Calculated properties

MgZn$_{2}$Si$_{2}$GeP$_{6}$ [Cm] / PBEsol / volume: 20.0 Å³/atom
MnP-type NiSi [Pnma] / PBE / volume: 12.3 Å³/atom [measured: volume 12.15 Å³/atom (diffraction)]
MgZn2O3 [Imm2] / SevenNet-l3i5 (machine-learned potential) / volume: 12.3 Å³/atom
titanium nitride / PBE / volume: 9.6 Å³/atom [measured: volume 9.51 Å³/atom (diffraction)]
copper chromium disulfide [R3m] / PBEsol / volume: 15.6 Å³/atom [measured: volume 16.35 Å³/atom (300 K, diffraction)]
wurtzite silicon carbide / PET-MAD-S 1.6 (machine-learned potential) / volume: 10.4 Å³/atom [measured: volume 10.34 Å³/atom (diffraction)]
GeFe$_{2}$O$_{4}$ [Fd$\bar{3}$m] / MACE-MPA-0 (machine-learned potential) / volume: 11.3 Å³/atom [measured: volume 10.63 Å³/atom (diffraction)]
tetragonal sodium tantalate / MACE-MPA-0 (machine-learned potential) / volume: 12.3 Å³/atom [measured: NaTaO3 (Pnma): volume 11.74 Å³/atom (diffraction)]
β-platinum(II) iodide / PET-OMat-S (machine-learned potential) / volume: 39.7 Å³/atom
AlGaP$_{2}$ [P$\bar{4}$m2] / r2SCAN / volume: 20.6 Å³/atom
MgZnSiO$_{4}$ [Imma] / PBEsol / volume: 9.6 Å³/atom
InGaS$_{2}$ [P$\bar{3}$m1] / PBE+D3(BJ) / volume: 23.8 Å³/atom
Li2PbO3 [C2/c] / PBE / volume: 11.1 Å³/atom
Mg$_{3}$CdS$_{4}$ [C2/m] / PBEsol (remark: doubtful: it relaxed to a cell whose proportions differ from the given one's by over 8%) / volume: 18.0 Å³/atom
BaSrMgWO$_{6}$ [F$\bar{4}$3m] / PET-MAD-S 1.6 (machine-learned potential) / volume: 12.9 Å³/atom
Ti$_{3}$VWSi$_{3}$ [P6$_{3}$22] / PET-MAD-S 1.6 (machine-learned potential) / volume: 14.7 Å³/atom